First-principles data

Q: What does PBE+D3(BJ) give for orthorhombic HAlO2 (Pmn2_1)?
A: The volume per atom is 7 Å³ per atom.
Experiment gives it a volume of 7.05 Å³/atom (diffraction).

Q: What does DFT-r2SCAN give for orthorhombic CaZrO3 (Pnma) (fixed CrZrO3 cell)?
A: The hole effective mass (harmonic mean over directions) is 2.065 mₑ.

Q: What does PBEsol+D3(BJ)+SOC give for CuAu-ordered GaAs0.5Sb0.5?
A: The formation enthalpy is -0.1 eV atom⁻¹.

Q: What does PBE+D3(BJ) give for InP (remark: without LO-TO splitting)?
A: The highest optical phonon frequency at Γ is 299 cm^-1.
Experimentally, InP (F-43m) has a highest zone-centre phonon of 305 cm⁻¹ (zinc blende, single crystal, 300 K, Raman scattering).

Task: estimate the MACE-MPA-0 (machine-learned potential) result for tetragonal La2AlRuSe6 (P4/mmm) (remark: without LO-TO splitting).
Answer: highest optical phonon frequency at Γ 322 cm^-1

Q: What does SevenNet-0+D3(BJ) (machine-learned potential) give for Ga8Te3Se3S2 (Cm) (+3% uniaxial strain along [010])?
A: The volume per atom is 26 Å³ per atom.

Q: What does MACE-MPA-0 (machine-learned potential) give for tetragonal WO3 (P4/nmm) (-1.5% biaxial strain parallel to (110))?
A: The lowest Γ-point phonon frequency excluding acoustic modes (imaginary reported as negative) is -128.8 cm^-1.

Task: estimate the PBE+rVV10L result for cubic YFeNi4N8 (F-43m).
Answer: density of states within about 0.4 eV of the Fermi energy 0.421 states/eV per atom

Task: estimate the PBE+D3(BJ) result for orthorhombic NbReMo2Se8 (Imm2).
Answer: formation enthalpy -0.7 eV atom⁻¹

Task: estimate the MACE-MPA-0 (machine-learned potential) result for monoclinic ordered Ga0.5Sc0.25In0.25N (P2/m).
Answer: volume per atom 11 Å³ per atom

Q: What does DFT-PBE give for rhombohedral BAlAsSb (R3m)?
A: The compression modulus is 75 GPa.

Task: estimate the DFT-PBEsol result for anti-CdCl2-type Cs2O (-1.2% biaxial strain parallel to (0001)) (remark: without LO-TO splitting).
Answer: highest optical phonon frequency at Γ 298 cm^-1

Q: What does MACE-MPA-0 (machine-learned potential) give for BaAl2TiO6 (P4/mmm)?
A: The GH is 81.10 GPa, the Young's modulus (Voigt–Reuss–Hill average) is 210.1 GPa, the C11 is 279.6 GPa, the C12 is 154.0 GPa, the C13 is 96.06 GPa and the C33 is 292.4 GPa.

Task: estimate the DFT-PBEsol result for hexagonal PdZn3 (P-6m2) (fixed PdAg3 cell).
Answer: C11 85.45 GPa, C12 50.08 GPa, C13 22.11 GPa, C33 6.97 GPa and C44 10.87 GPa

Task: estimate the DFT-PBEsol result for HgBa2Ca2Cu3O8 (P4/mmm) (+1.5% biaxial strain in the (100) plane).
Answer: calculated band gap Eg 0.0 eV

Task: estimate the DFT-PBE result for tetragonal Sr2BiTaO6 (P4/mmm).
Answer: density of states within about 0.2 eV of the Fermi energy 0.101 states/eV per atom